DFT results

- AgBSe2 (space group C2/m): r2SCAN+rVV10 enthalpy of formation -0.05 eV atom⁻¹
- Pt8Ga (space group I4/mmm): r²SCAN (remark: metallic, and in good metals electrons carry most of the heat) bulk modulus divided by modulus of rigidity 3.99, vl 4.18 km/s, transverse sound velocity 1.81 km/s, vm 2.04 km/s, ΘD 246 K, κL,min 0.71 W/(m·K)
- Sc3CrC3 (space group Cmcm): r²SCAN average Bader volume per Sc atom 10.3 Å^3, average Bader volume per Cr atom 14.3 Å^3, average Bader volume per C atom 16.1 Å^3
- LaCuAl (space group Pnma): r²SCAN shear modulus G 34.4 GPa, tensile modulus 86.1 GPa, lateral contraction ratio ν 0.25, ρ_calc 6.05 g/cm3, modulus of hydrostatic compression 57.2 GPa, universal elastic anisotropy (AU) 0.44
- BaCa2Au6 (space group Immm): r²SCAN ħω_p (intraband, unscreened) 4.01 eV, lowest principal unscreened plasma frequency 3.80 eV, lowest-energy plasmon 8.64 eV, solar absorptance αs (opaque) 48 %, T_lum (film thickness 10 nm) 33 %, width of the hyperbolic frequency range 0.00 eV
- TiTaCrRh (space group P4mm): r²SCAN Ti 3d partial density of states at the Fermi level per eV per Ti atom 0.25, Ta 5d partial density of states at the Fermi level per eV per Ta atom 0.22, Cr 3d partial density of states at the Fermi level per eV per Cr atom 0.64, Rh 4d partial density of states at the Fermi level per eV per Rh atom 0.27
- AgAu5 (space group Amm2): r²SCAN Im ε_inter at ħω = 3 eV 7.2, Im ε_inter at ħω = 5 eV 4.4
- Pb4Cu(SO4)2(OH)6 (space group P-1): r2SCAN+U cell volume per atom 12.2 Å³/atom [observed: volume = 12.11 Å³/atom (diffraction)]
- Sr2PtHfO6 (space group P21/c): r²SCAN ∂Eg/∂p 22.3 meV/GPa, calculated change in band gap per unit volumetric strain -4.03 eV, calculated hydrostatic deformation potential of the lowest direct gap (dE/d ln V) -4.01 eV, modulus of hydrostatic compression 181 GPa
- TaVWMo (space group F-43m): r²SCAN calculated bandgap energy 0.00 eV
- NaBiCdO4 (space group Imma): r2SCAN shifted to the HSE06 gap index of refraction for a-polarized light (589 nm) 2.11, real part of the refractive index for E ∥ b at 589 nm 1.99, index of refraction along c at a wavelength of 589 nm 2.13
- Li3P11 (space group Cm): HSE06 calculated smallest direct gap 2.19 eV, calculated band gap with SOC 1.80 eV
- BiFe2PaO8 (space group I-4m2): HSE06 maximum absolute site-projected moment within Fe spheres 3.77 μB, maximum absolute site-projected moment within O spheres 0.12 μB
- NaSc(HPO4)2 (space group Cc): r²SCAN average Bader volume per Na atom 9.1 Å^3, average Bader volume per Sc atom 8.3 Å^3, average Bader volume per H atom 1.7 Å^3, average Bader volume per P atom 2.8 Å^3, average Bader volume per O atom 16.7 Å^3
- C15H17ClN2O (space group P-1): r2SCAN+rVV10 me* 15.00 m_e
- TlInVBr6 (space group P-31c): r2SCAN+U+rVV10 total magnetic moment per atom 0.00 Bohr magnetons per atom